formula	space group	case	functional	remark	result	measured
c-BN	-	-	DFT (PBEsol)	-	shear modulus (Hill average) 389.5 GPa; Young's modulus (Hill average) 875.8 GPa; elastic constant C11 795.9 GPa; elastic constant C12 184.8 GPa; elastic constant C44 458.2 GPa	shear modulus = 409 GPa (cubic), Young's modulus = 850 GPa (cubic, polycrystal, bulk, 100 nm indent depth, nanoindentation), C11 = 820 GPa (cubic (c-BN)), C12 = 190 GPa (cubic (c-BN)), C44 = 480 GPa
MgFeO2	Pmmm	-	DFT (PBE)	-	volume 10 Å³/atom	-
SrCaZr<sub>2</sub>O<sub>6</sub>	P4/mmm	-	DFT-LDA	doubtful	hole mass (harmonic mean over directions) 1.202 m_e	-
Bi2Te3	-	sheet, +2% biaxial strain in its plane	HSE03	-	electron affinity 4.6 eV	-